Relaxed structures from a DFT study of Ba on Al's site in Y3Al5O12 (Ia-3d)

They can include metastable forms and reference structures, such as a clean host or a free molecule. Learned potentials proposed many of the starting structures, and made any amorphous part.

A periodic cell (Al19BaO48Y12, charge +1), relaxed in HSE06 with forces of up to 0.37 eV/Å left:
80
Lattice="6.0052 6.0052 -6.0052 6.0052 6.0052 6.0052 6.0052 -6.0052 -6.0052" pbc="T T T"
O 11.678 0.535 -10.201
Al 10.487 -0.009 -9.007
Al 9.043 2.966 -9.029
O 13.31 2.369 -8.645
O 9.374 1.197 -8.417
Al 12.043 2.959 -7.51
O 8.476 3.321 -7.234
O 7.895 -0.423 -6.473
O 12.688 4.193 -6.464
O 6.594 -4.232 -6.381
O 11.401 1.797 -6.343
Al 9.164 4.434 -6.082
Y 9.011 1.478 -5.953
Y 15.011 4.518 -5.963
Al 12.098 5.967 -6.019
Al 9.102 -1.536 -5.909
Al 6.105 0.027 -5.948
Al 11.982 0.012 -5.894
O 7.725 5.498 -5.74
O 6.701 1.843 -5.502
O 13.851 6.372 -5.421
O 10.249 -0.371 -5.254
O 14.424 2.666 -4.785
O 9.62 3.42 -4.754
O 8.521 -2.76 -4.731
O 8.375 6.153 -4.656
Y 6.034 -3.043 -4.504
Al 5.974 3.038 -4.459
Y 12.039 3.063 -4.489
O 11.907 5.266 -4.306
O 6.424 -0.607 -4.172
O 12.382 0.632 -4.164
O 8.656 1.298 -3.579
O 15.403 4.774 -3.618
O 13.256 8.441 -3.398
O 4.782 2.386 -3.337
O 7.143 3.672 -3.317
Ba 10.331 6.621 -3.224
Y 4.538 -0.025 -3.042
Al 7.506 0.12 -2.987
Al 8.93 -2.704 -2.906
Y 10.534 0.149 -2.944
Al 8.971 3.075 -2.946
Y 13.532 5.951 -2.947
O 4.844 -2.445 -2.652
Y 7.343 5.919 -2.672
O 10.791 2.461 -2.605
O 13.273 3.579 -2.582
O 2.645 1.202 -2.462
O 8.655 -1.062 -2.357
O 9.153 4.752 -2.195
O 6.359 0.652 -1.772
O 5.514 5.402 -1.688
O 11.998 6.758 -1.612
Y 6.009 2.954 -1.455
Al 12.013 3.046 -1.484
Y 12.152 9.009 -1.442
O 9.55 8.602 -1.262
O 8.348 2.594 -1.171
O 3.641 3.389 -1.202
O 4.257 -0.353 -0.648
O 10.221 0.39 -0.607
O 7.758 6.399 -0.493
Y 2.927 1.528 -0.302
O 11.46 4.237 -0.319
Al 11.893 0.006 -0.016
Al 9.015 1.514 0.017
Y 9.046 4.494 0.008
Al 9.012 7.518 0.044
O 6.588 4.228 0.383
O 11.364 10.211 0.361
O 5.357 1.758 0.462
O 10.256 6.397 0.599
O 9.68 2.626 1.208
Al 6.02 3.034 1.523
O 8.679 4.779 2.418
O 4.76 3.477 2.698
Al 7.516 5.967 2.991
Al 9.029 9.026 2.974
O 6.365 5.392 4.207

A periodic cell (Al19BaO48Y12, net moment 1 μB), relaxed in HSE06 with forces of up to 0.18 eV/Å left:
80
Lattice="6.0052 6.0052 -6.0052 6.0052 6.0052 6.0052 6.0052 -6.0052 -6.0052" pbc="T T T"
O 11.596 0.586 -10.247
Al 10.512 -0.009 -9.001
O 13.132 2.416 -8.664
O 9.433 1.245 -8.412
Al 11.955 3.007 -7.523
O 8.433 3.357 -7.202
O 7.894 -0.356 -6.567
O 12.691 4.185 -6.479
O 6.595 -4.21 -6.35
O 11.364 1.82 -6.352
Al 9.074 -1.491 -5.994
Al 6.104 0.041 -5.981
Al 12.006 0.019 -5.997
Y 9.012 1.507 -5.981
Al 8.996 4.507 -5.991
Y 15.026 4.493 -6.037
O 6.661 1.801 -5.54
O 13.916 6.375 -5.459
O 10.269 -0.354 -5.369
O 7.754 5.608 -5.416
O 8.362 -2.544 -4.805
O 14.438 2.645 -4.789
O 9.568 3.437 -4.704
Y 6.013 -2.944 -4.526
Al 5.928 2.982 -4.499
Y 12.124 2.958 -4.529
O 12.093 5.216 -4.398
O 6.356 -0.612 -4.216
O 12.391 0.613 -4.192
O 9.072 7.328 -3.759
O 8.661 1.148 -3.618
O 15.413 4.771 -3.577
O 4.748 2.358 -3.351
O 7.127 3.513 -3.371
O 13.295 8.45 -3.418
Al 3.029 -2.989 -2.992
Al 8.957 -2.999 -3.034
Y 10.531 -0.051 -3.014
Y 4.502 0.018 -2.988
Al 7.509 -0.044 -3.011
Al 8.882 2.861 -3
Al 3.009 2.996 -2.97
Y 7.382 6.093 -3.034
Y 13.635 6.059 -3.021
Ba 10.501 5.662 -2.914
O 4.768 -2.351 -2.65
O 10.77 2.487 -2.64
O 13.261 3.568 -2.596
O 8.66 -1.228 -2.404
O 2.638 1.205 -2.373
O 8.8 4.538 -2.093
O 6.375 0.588 -1.818
O 5.619 5.422 -1.769
O 12.045 6.815 -1.68
Y 5.995 2.994 -1.494
Al 12.025 2.991 -1.499
Y 12.069 9.003 -1.492
O 9.601 8.591 -1.26
O 8.331 2.521 -1.197
O 3.658 3.352 -1.178
O 10.273 0.356 -0.661
O 7.751 6.428 -0.56
O 4.236 -0.376 -0.54
O 11.419 4.284 -0.453
Al 6.11 -0.019 -0.064
Y 2.977 1.514 0.034
Al 9.102 1.494 -0.012
Al 9.009 7.512 -0.006
Al 12.008 11.993 -0.015
Y 8.902 4.502 0.146
O 11.365 10.193 0.349
O 5.452 1.736 0.399
O 6.596 4.218 0.371
O 10.225 6.361 0.552
O 9.67 2.658 1.193
Al 6.021 2.983 1.503
O 8.643 4.813 2.424
O 4.802 3.57 2.633
Al 7.511 6.019 3.028
O 6.384 5.391 4.211

A periodic cell (Al19BaO48Y12, charge -1), relaxed in HSE06 with forces of up to 0.22 eV/Å left:
80
Lattice="6.0052 6.0052 -6.0052 6.0052 6.0052 6.0052 6.0052 -6.0052 -6.0052" pbc="T T T"
O 11.6 0.569 -10.248
Al 10.511 -0.003 -9.002
O 13.104 2.442 -8.648
O 9.423 1.243 -8.43
Al 11.928 3.009 -7.519
O 8.434 3.354 -7.209
O 7.918 -0.355 -6.563
O 12.693 4.184 -6.512
O 6.583 -4.217 -6.356
O 11.348 1.826 -6.343
Al 9.092 -1.485 -5.991
Al 11.999 0.02 -5.984
Al 6.114 0.051 -5.962
Y 9.002 1.517 -5.955
Al 8.999 4.499 -5.988
Y 15.008 4.479 -6.046
Al 12.121 5.947 -6.035
O 6.691 1.817 -5.484
O 7.733 5.574 -5.445
O 13.922 6.354 -5.439
O 10.268 -0.347 -5.344
O 8.324 -2.487 -4.816
O 14.439 2.643 -4.791
O 9.576 3.437 -4.707
Y 6.014 -2.962 -4.519
Al 5.926 2.992 -4.477
Y 12.088 2.992 -4.511
O 12.117 5.148 -4.381
O 6.358 -0.589 -4.198
O 12.385 0.608 -4.193
O 8.894 7.391 -3.854
O 8.658 1.199 -3.585
O 15.427 4.755 -3.569
O 13.287 8.449 -3.421
O 4.75 2.345 -3.34
O 7.1 3.564 -3.346
Al 8.897 -2.968 -3.052
Y 4.492 -0.004 -2.998
Al 7.508 -0.002 -2.997
Y 10.522 -0.005 -2.997
Al 3.018 2.983 -2.974
Y 7.395 5.997 -2.997
Ba 10.512 6.02 -3.005
Y 13.625 6 -2.991
Al 8.906 2.964 -2.942
O 4.748 -2.351 -2.653
O 10.788 2.457 -2.623
O 13.288 3.553 -2.57
O 8.657 -1.205 -2.408
O 2.631 1.192 -2.386
O 8.917 4.617 -2.148
O 6.359 0.585 -1.795
O 5.594 5.429 -1.75
O 12.113 6.854 -1.608
Y 6.012 2.95 -1.474
Al 12.023 3.011 -1.495
Y 12.088 9.011 -1.48
O 9.572 8.564 -1.289
O 8.328 2.488 -1.178
O 3.669 3.343 -1.167
O 10.267 0.34 -0.648
O 7.734 6.424 -0.551
O 4.228 -0.375 -0.532
O 11.448 4.291 -0.432
Y 2.924 1.514 -0.003
Al 9.091 1.479 -0.003
Y 8.938 4.486 0.012
Al 8.998 7.503 -0.007
Al 11.998 11.983 -0.009
O 5.442 1.704 0.447
O 6.583 4.207 0.36
O 11.348 10.177 0.351
O 10.234 6.375 0.545
O 9.674 2.655 1.179
Al 6.018 2.988 1.507
O 8.636 4.805 2.396
O 4.781 3.538 2.635
Al 9.022 3.015 2.984
Al 7.508 6.001 3.007
O 6.379 5.389 4.203

A periodic cell (Al19BaO48Y12, net moment 1 μB), relaxed in HSE06 with forces of up to 0.26 eV/Å left:
80
Lattice="6.0052 6.0052 -6.0052 6.0052 6.0052 6.0052 6.0052 -6.0052 -6.0052" pbc="T T T"
O 11.624 0.57 -10.226
Al 10.504 -0.006 -9.003
O 13.134 2.445 -8.605
O 9.405 1.221 -8.415
Al 11.93 3.006 -7.495
O 8.426 3.339 -7.203
O 7.905 -0.392 -6.537
O 12.674 4.189 -6.469
O 6.607 -4.234 -6.367
O 11.356 1.806 -6.334
Al 9.108 -1.507 -5.991
Al 6.1 0.013 -5.959
Al 12.003 0.006 -5.973
Al 9.003 4.477 -5.985
Y 15.023 4.491 -6.002
Al 12.122 5.948 -6.028
Al 6.01 5.966 -6.002
Y 9.013 1.498 -5.948
O 6.682 1.8 -5.513
O 7.768 5.579 -5.409
O 13.905 6.349 -5.439
O 10.269 -0.373 -5.334
O 8.299 -2.504 -4.765
O 14.436 2.639 -4.797
O 9.602 3.418 -4.72
Y 5.986 -3.018 -4.498
Al 5.954 2.987 -4.475
Y 12.07 2.995 -4.5
O 12.062 5.178 -4.329
O 6.38 -0.606 -4.188
O 12.386 0.598 -4.197
O 8.833 7.626 -4.011
O 8.662 1.217 -3.588
O 15.431 4.75 -3.585
O 13.261 8.431 -3.401
O 4.767 2.346 -3.343
O 7.124 3.581 -3.337
Ba 10.425 6.264 -3.169
Y 4.507 -0.034 -3.034
Al 7.507 0.032 -2.991
Y 10.539 0.039 -2.967
Al 3.027 2.983 -3.013
Al 8.943 2.989 -2.952
Y 13.613 5.959 -2.961
Al 8.896 -2.855 -2.944
Y 7.382 5.969 -2.943
O 4.75 -2.377 -2.644
O 10.801 2.431 -2.618
O 13.295 3.543 -2.573
O 8.658 -1.149 -2.358
O 2.641 1.177 -2.442
O 9.026 4.667 -2.207
O 6.351 0.595 -1.788
O 5.598 5.418 -1.757
O 12.043 6.768 -1.626
Y 6.024 2.934 -1.472
Al 12.026 3.006 -1.489
Y 12.107 8.994 -1.467
O 9.57 8.556 -1.284
O 8.354 2.52 -1.186
O 3.663 3.333 -1.177
O 10.278 0.344 -0.621
O 7.746 6.399 -0.568
O 4.217 -0.382 -0.55
O 11.446 4.246 -0.384
Y 2.909 1.458 -0.198
Al 9.078 1.478 -0.002
Y 8.975 4.476 -0.016
Al 8.996 7.489 0.004
O 6.588 4.199 0.359
O 11.369 10.177 0.357
O 5.424 1.705 0.453
O 10.234 6.365 0.564
O 9.664 2.634 1.193
Al 6.011 2.998 1.512
O 8.644 4.777 2.383
O 4.767 3.533 2.656
Al 9.012 2.994 2.988
Al 7.511 5.968 2.983
O 6.401 5.381 4.213

A periodic cell (Al19BaO48Y12, charge +2, net moment 1 μB), relaxed in HSE06 with forces of up to 0.13 eV/Å left:
80
Lattice="6.0052 6.0052 -6.0052 6.0052 6.0052 6.0052 6.0052 -6.0052 -6.0052" pbc="T T T"
O 11.606 0.582 -10.192
Al 10.44 -0.005 -9.002
Al 9.001 2.965 -8.982
Al 14.936 3.217 -8.777
O 13.233 2.383 -8.612
O 9.353 1.203 -8.376
Al 11.989 2.975 -7.497
O 8.411 3.344 -7.181
O 7.853 -0.403 -6.567
O 12.678 4.19 -6.46
O 6.607 -4.237 -6.362
O 11.395 1.776 -6.349
Al 9.11 -1.484 -6.084
Al 6.048 -0.001 -5.986
Al 11.998 -0.008 -5.968
Y 9.022 1.483 -5.979
Al 9.003 4.472 -5.973
Al 6.007 5.976 -5.983
Al 12.121 5.951 -6.034
Y 15.033 4.524 -5.94
O 6.669 1.781 -5.537
O 13.877 6.384 -5.472
O 10.255 -0.396 -5.361
O 7.843 5.642 -5.281
O 8.242 -2.46 -4.792
O 14.411 2.644 -4.813
O 9.617 3.394 -4.737
Y 5.925 -3.048 -4.492
Al 5.993 2.987 -4.47
Y 12.062 3.01 -4.503
O 11.94 5.236 -4.315
O 6.387 -0.633 -4.198
O 12.388 0.565 -4.214
O 8.669 1.179 -3.614
O 15.372 4.765 -3.606
O 4.783 2.379 -3.351
Ba 10.246 6.443 -3.368
O 13.235 8.419 -3.366
O 7.185 3.586 -3.315
Y 4.533 -0.048 -3.041
Al 7.497 0.029 -3
Y 10.562 0.026 -2.955
Al 9 2.889 -3.039
Y 7.283 5.911 -2.91
Y 13.509 5.958 -2.939
O 4.781 -2.431 -2.632
O 10.804 2.386 -2.636
O 13.269 3.538 -2.582
O 2.651 1.176 -2.543
O 8.648 -1.118 -2.316
O 9.152 4.593 -2.211
O 6.36 0.625 -1.792
O 5.552 5.379 -1.77
O 11.846 6.703 -1.677
Y 5.997 2.928 -1.461
Al 12.001 3.002 -1.491
Y 12.104 8.976 -1.445
O 8.413 2.635 -1.227
O 3.64 3.307 -1.202
O 9.595 8.561 -1.237
O 4.198 -0.391 -0.598
O 10.281 0.363 -0.609
O 7.773 6.35 -0.615
Y 2.86 1.381 -0.388
O 11.397 4.205 -0.35
Al 9.076 1.501 -0.016
Al 8.983 7.478 0.02
Y 8.992 4.492 0.122
O 6.598 4.194 0.365
O 11.42 10.206 0.386
O 5.417 1.712 0.472
O 10.209 6.355 0.616
O 9.636 2.613 1.222
Al 6.009 3.02 1.533
O 2.869 2.305 1.609
O 8.662 4.744 2.405
O 4.782 3.58 2.715
Al 9.021 8.999 2.947
Al 7.513 5.943 2.96
O 6.454 5.407 4.255

A periodic cell (Al19BaO48Y12, charge +3), relaxed in DD-RSH-CAM with forces of up to 0.17 eV/Å left:
80
Lattice="6.0052 6.0052 -6.0052 6.0052 6.0052 6.0052 6.0052 -6.0052 -6.0052" pbc="T T T"
O 11.627 0.625 -10.223
Al 8.998 -2.957 -8.997
Al 10.515 0.006 -9.024
O 13.159 2.474 -8.609
O 9.428 1.243 -8.417
Al 11.914 2.967 -7.522
O 8.447 3.358 -7.211
O 7.88 -0.331 -6.593
O 12.662 4.267 -6.366
O 6.595 -4.178 -6.346
O 11.428 1.787 -6.349
Al 9.003 4.544 -6.058
Al 9.043 -1.477 -5.995
Al 6.084 0.048 -6.023
Y 9.022 1.495 -6.041
Y 15.115 4.525 -5.993
O 6.639 1.807 -5.583
O 13.823 6.475 -5.496
O 10.279 -0.367 -5.424
O 7.786 5.641 -5.426
O 12.087 4.752 -5.121
O 8.39 -2.546 -4.785
O 14.437 2.645 -4.821
O 9.55 3.443 -4.765
Y 6.035 -2.891 -4.526
Al 5.975 3.009 -4.521
Y 12.221 2.627 -4.44
O 6.33 -0.595 -4.236
O 12.447 0.452 -4.23
O 8.667 1.092 -3.696
O 9.141 7.285 -3.674
O 15.378 4.829 -3.607
O 4.755 2.458 -3.371
O 7.197 3.556 -3.39
O 13.29 8.465 -3.404
Al 8.887 2.763 -3.237
Al 7.508 -0.062 -3.067
Ba 10.516 5.435 -3.06
Y 7.388 6.144 -3.06
Al 3.031 -2.959 -2.959
Al 8.984 -3.004 -3.008
Y 10.524 -0.128 -3.026
Y 4.499 0.125 -3.023
Y 13.649 6.129 -2.966
O 10.836 2.359 -2.702
O 13.177 3.669 -2.661
O 4.778 -2.358 -2.622
O 8.622 -1.218 -2.372
O 2.584 1.28 -2.423
O 6.412 0.682 -1.894
O 5.629 5.425 -1.807
O 8.961 3.827 -1.729
O 11.933 6.739 -1.749
Al 12.014 2.998 -1.5
Y 5.907 3.122 -1.54
Y 12.032 8.98 -1.498
O 8.36 2.595 -1.269
O 3.601 3.39 -1.209
O 9.622 8.674 -1.235
O 7.83 6.383 -0.66
O 4.228 -0.287 -0.604
O 10.26 0.393 -0.595
O 11.419 4.294 -0.463
Al 6.07 0.248 -0.209
Al 9.031 7.543 -0.059
Al 0.014 0.01 -0.016
Y 2.938 1.551 0.043
Al 6.011 5.955 -0.032
Al 9.124 1.522 0.055
O 6.631 4.203 0.337
Y 8.925 4.631 0.324
O 5.431 1.804 0.396
O 11.401 10.233 0.364
O 10.211 6.411 0.586
O 9.645 2.703 1.209
Al 6.033 3.026 1.51
O 8.68 4.835 2.518
O 4.808 3.589 2.628
Al 7.518 6.001 3.09
O 6.363 5.418 4.236

A periodic cell (Al19BaO48Y12, charge +1), relaxed in DD-RSH-CAM with forces of up to 0.16 eV/Å left:
80
Lattice="6.0052 6.0052 -6.0052 6.0052 6.0052 6.0052 6.0052 -6.0052 -6.0052" pbc="T T T"
O 11.668 0.521 -10.2
Al 10.48 -0.011 -9.007
Al 9.045 2.969 -9.028
O 13.303 2.386 -8.65
O 9.372 1.199 -8.433
Al 12.043 2.962 -7.512
O 8.488 3.323 -7.229
O 7.903 -0.414 -6.453
O 12.681 4.19 -6.468
O 6.582 -4.23 -6.38
O 11.417 1.804 -6.34
Al 9.155 4.44 -6.078
Y 15.014 4.515 -5.965
Al 12.108 5.964 -6.025
Al 9.104 -1.532 -5.908
Al 6.111 0.027 -5.946
Al 11.979 0.011 -5.895
Y 9.013 1.485 -5.942
O 7.73 5.51 -5.732
O 6.69 1.845 -5.502
O 13.863 6.368 -5.446
O 10.248 -0.365 -5.264
O 14.438 2.663 -4.786
O 9.605 3.428 -4.755
O 8.53 -2.747 -4.732
O 8.35 6.166 -4.655
Y 6.033 -3.045 -4.505
Al 5.973 3.037 -4.461
Y 12.042 3.063 -4.49
O 11.935 5.271 -4.316
O 6.416 -0.584 -4.168
O 12.383 0.613 -4.164
O 8.655 1.3 -3.563
O 15.402 4.769 -3.607
O 13.258 8.462 -3.394
O 4.782 2.396 -3.339
O 7.134 3.653 -3.313
Ba 10.33 6.599 -3.23
Y 4.534 -0.021 -3.039
Al 7.509 0.117 -2.986
Al 8.931 -2.705 -2.909
Y 10.535 0.164 -2.942
Al 8.965 3.073 -2.942
Y 13.552 5.946 -2.946
O 4.845 -2.457 -2.655
Y 7.332 5.914 -2.677
O 10.795 2.472 -2.607
O 13.274 3.562 -2.583
O 2.643 1.199 -2.466
O 8.664 -1.062 -2.378
O 9.133 4.743 -2.201
O 6.36 0.638 -1.777
O 5.51 5.42 -1.694
O 12.018 6.752 -1.608
Y 6.008 2.951 -1.454
Al 12.015 3.043 -1.485
Y 12.158 9.007 -1.44
O 9.523 8.601 -1.258
O 8.36 2.592 -1.169
O 3.629 3.385 -1.193
O 4.252 -0.351 -0.628
O 10.224 0.389 -0.595
O 7.755 6.395 -0.487
Y 2.918 1.529 -0.299
O 11.476 4.233 -0.321
Al 11.895 0.003 -0.014
Al 9.02 1.516 0.015
Y 9.044 4.494 0.005
Al 9.006 7.513 0.041
O 6.57 4.224 0.385
O 11.375 10.209 0.357
O 5.384 1.757 0.458
O 10.25 6.394 0.582
O 9.666 2.633 1.204
Al 6.019 3.028 1.525
O 8.68 4.786 2.433
O 4.762 3.446 2.702
Al 7.514 5.969 2.994
Al 9.032 9.024 2.974
O 6.363 5.404 4.206

A periodic cell (Al19BaO48Y12, net moment 1 μB), relaxed in DD-RSH-CAM with forces of up to 0.19 eV/Å left:
80
Lattice="6.0052 6.0052 -6.0052 6.0052 6.0052 6.0052 6.0052 -6.0052 -6.0052" pbc="T T T"
O 11.602 0.553 -10.242
Al 10.505 -0.009 -8.999
Al 9.034 3.008 -8.986
O 13.113 2.415 -8.672
O 9.427 1.242 -8.428
Al 11.955 3.003 -7.527
O 8.445 3.354 -7.2
O 7.912 -0.346 -6.542
O 12.682 4.182 -6.494
O 6.575 -4.207 -6.35
O 11.377 1.825 -6.348
Y 15.022 4.489 -6.057
Al 9.082 -1.487 -5.995
Al 12.012 0.028 -5.998
Al 6.13 0.051 -5.976
Y 9.023 1.506 -5.993
Al 8.99 4.508 -5.992
O 6.657 1.806 -5.531
O 13.921 6.378 -5.483
O 10.281 -0.354 -5.384
O 7.747 5.607 -5.435
O 8.37 -2.527 -4.811
O 14.449 2.654 -4.802
O 9.536 3.435 -4.708
Y 6.016 -2.93 -4.534
Al 5.93 2.983 -4.499
Y 12.128 2.999 -4.527
O 12.072 5.222 -4.382
O 6.353 -0.596 -4.205
O 12.401 0.596 -4.195
O 9.019 7.351 -3.785
O 8.669 1.135 -3.607
O 15.408 4.775 -3.563
O 7.13 3.503 -3.38
O 13.295 8.468 -3.419
O 4.75 2.377 -3.348
Y 7.376 6.063 -3.051
Al 8.94 -2.995 -3.046
Y 10.54 -0.068 -3.031
Y 4.508 0.02 -2.966
Al 7.51 -0.046 -3.007
Al 8.897 2.839 -3.04
Al 3.011 3.001 -2.975
Y 13.618 6.044 -3.041
Ba 10.451 5.761 -2.859
O 4.765 -2.369 -2.651
O 10.774 2.497 -2.651
O 13.266 3.542 -2.596
O 8.661 -1.233 -2.422
O 2.645 1.208 -2.389
O 8.825 4.409 -1.993
O 6.382 0.574 -1.81
O 5.625 5.44 -1.776
O 12.08 6.815 -1.661
Y 5.991 2.989 -1.494
Al 12.02 2.996 -1.504
Y 12.085 8.999 -1.488
O 9.58 8.576 -1.276
O 8.33 2.53 -1.216
O 3.652 3.359 -1.177
O 10.267 0.354 -0.655
O 7.76 6.419 -0.564
O 4.225 -0.375 -0.533
O 11.462 4.291 -0.446
Al 6.113 -0.037 -0.039
Y 2.967 1.521 0.017
Al 9.105 1.497 -0.018
Al 9.002 7.515 -0.009
Y 8.901 4.528 0.214
O 11.37 10.186 0.342
O 5.467 1.741 0.399
O 6.595 4.217 0.37
O 10.217 6.368 0.54
O 9.657 2.656 1.186
Al 6.023 2.984 1.499
O 8.646 4.816 2.457
O 4.805 3.551 2.631
Al 7.513 6.029 3.033
O 6.382 5.407 4.206
Al 5.997 5.987 5.981

A periodic cell (Al19BaO48Y12, charge -1), relaxed in DD-RSH-CAM with forces of up to 0.26 eV/Å left:
80
Lattice="6.0052 6.0052 -6.0052 6.0052 6.0052 6.0052 6.0052 -6.0052 -6.0052" pbc="T T T"
O 11.603 0.549 -10.245
Al 10.51 -0.003 -9.002
O 13.095 2.462 -8.659
O 9.419 1.241 -8.45
Al 11.93 3.01 -7.523
O 8.446 3.353 -7.203
O 7.927 -0.346 -6.542
O 12.683 4.179 -6.512
O 6.572 -4.21 -6.353
O 11.358 1.831 -6.344
Y 15.012 4.476 -6.054
Al 9.091 -1.482 -5.99
Al 11.998 0.02 -5.983
Al 6.122 0.059 -5.961
Al 8.994 4.502 -5.987
Al 12.129 5.939 -6.036
Y 9.008 1.524 -5.944
O 6.681 1.821 -5.486
O 7.733 5.583 -5.461
O 13.931 6.345 -5.46
O 10.269 -0.345 -5.353
O 8.336 -2.491 -4.821
O 14.45 2.645 -4.796
O 9.548 3.438 -4.707
Y 6.009 -2.953 -4.522
Al 5.926 2.991 -4.475
Y 12.102 2.994 -4.519
O 12.13 5.152 -4.391
O 6.358 -0.573 -4.198
O 12.383 0.597 -4.191
O 8.885 7.399 -3.85
O 8.659 1.198 -3.567
O 15.425 4.756 -3.549
O 13.287 8.466 -3.413
O 4.748 2.353 -3.338
O 7.09 3.544 -3.338
Al 8.89 -2.968 -3.059
Y 4.486 -0.004 -2.997
Al 7.508 -0.003 -2.997
Y 10.529 -0.003 -2.997
Al 3.019 2.982 -2.974
Y 7.384 5.996 -2.997
Ba 10.507 6.011 -3.003
Y 13.64 5.999 -2.993
Al 8.897 2.963 -2.934
O 4.746 -2.359 -2.655
O 10.793 2.479 -2.627
O 13.288 3.537 -2.579
O 8.659 -1.204 -2.425
O 2.633 1.19 -2.397
O 8.901 4.607 -2.15
O 6.357 0.569 -1.796
O 5.596 5.45 -1.753
O 12.128 6.852 -1.598
Y 6.009 2.943 -1.469
Al 12.028 3.011 -1.497
Y 12.104 9.011 -1.474
O 9.546 8.564 -1.288
O 8.339 2.488 -1.174
O 3.659 3.342 -1.162
O 10.27 0.338 -0.64
O 4.224 -0.372 -0.51
O 7.734 6.417 -0.535
O 11.475 4.292 -0.433
Y 2.911 1.516 -0.002
Al 9.091 1.476 -0.004
Y 8.921 4.481 0.008
Al 8.993 7.501 -0.007
Al 11.997 11.983 -0.011
O 5.47 1.705 0.447
O 6.571 4.202 0.359
O 11.357 10.173 0.35
O 10.229 6.372 0.523
O 9.663 2.656 1.174
Al 6.024 2.987 1.509
O 8.638 4.808 2.407
O 4.787 3.515 2.639
Al 9.023 3.016 2.984
Al 7.508 6.001 3.007
O 6.377 5.401 4.201

A periodic cell (Al19BaO48Y12, net moment 1 μB), relaxed in DD-RSH-CAM with forces of up to 0.13 eV/Å left:
80
Lattice="6.0052 6.0052 -6.0052 6.0052 6.0052 6.0052 6.0052 -6.0052 -6.0052" pbc="T T T"
O 11.625 0.554 -10.225
Al 10.502 -0.006 -9.005
O 13.129 2.462 -8.615
O 9.403 1.219 -8.435
Al 11.933 3.005 -7.498
O 8.442 3.338 -7.196
O 7.911 -0.386 -6.521
O 12.662 4.185 -6.473
O 6.591 -4.229 -6.366
O 11.367 1.811 -6.332
Al 9.105 -1.507 -5.987
Al 6.106 0.021 -5.961
Al 11.999 0.006 -5.97
Al 9.001 4.481 -5.982
Y 15.026 4.489 -6.005
Al 12.132 5.943 -6.027
Al 6.007 5.965 -6.002
Y 9.014 1.499 -5.94
O 6.672 1.807 -5.509
O 13.915 6.342 -5.46
O 7.766 5.585 -5.422
O 10.266 -0.371 -5.344
O 8.315 -2.516 -4.771
O 14.45 2.639 -4.802
O 9.58 3.421 -4.718
Y 5.984 -3.011 -4.502
Al 5.952 2.989 -4.474
Y 12.08 3 -4.501
O 12.08 5.186 -4.336
O 6.379 -0.588 -4.187
O 12.383 0.582 -4.194
O 8.835 7.636 -4.017
O 8.662 1.217 -3.572
O 15.429 4.751 -3.571
O 13.263 8.451 -3.397
O 4.765 2.358 -3.344
O 7.115 3.568 -3.331
Ba 10.432 6.231 -3.154
Y 4.51 -0.032 -3.035
Al 7.506 0.034 -2.989
Y 10.537 0.047 -2.964
Al 3.028 2.983 -3.015
Y 13.617 5.957 -2.954
Al 8.895 -2.85 -2.948
Al 8.936 2.987 -2.947
Y 7.368 5.958 -2.935
O 4.752 -2.39 -2.647
O 10.806 2.445 -2.62
O 13.294 3.526 -2.576
O 2.642 1.173 -2.455
O 8.66 -1.149 -2.381
O 9.007 4.657 -2.209
O 6.349 0.582 -1.79
O 5.596 5.438 -1.759
O 12.055 6.766 -1.621
Y 6.021 2.925 -1.468
Al 12.026 3.009 -1.491
Y 12.12 8.992 -1.464
O 9.54 8.559 -1.288
O 8.367 2.517 -1.182
O 3.65 3.332 -1.173
O 10.28 0.342 -0.611
O 7.744 6.396 -0.554
O 4.21 -0.376 -0.531
O 11.467 4.247 -0.384
Y 2.891 1.46 -0.211
Al 9.081 1.476 -0.002
Y 8.966 4.474 -0.014
Al 8.992 7.489 -0.001
O 6.572 4.195 0.357
O 11.38 10.173 0.354
O 5.454 1.705 0.452
O 10.227 6.364 0.547
O 9.652 2.636 1.188
Al 6.013 2.997 1.515
O 8.649 4.781 2.4
O 4.772 3.515 2.662
Al 9.014 2.993 2.988
Al 7.511 5.967 2.982
O 6.4 5.397 4.211
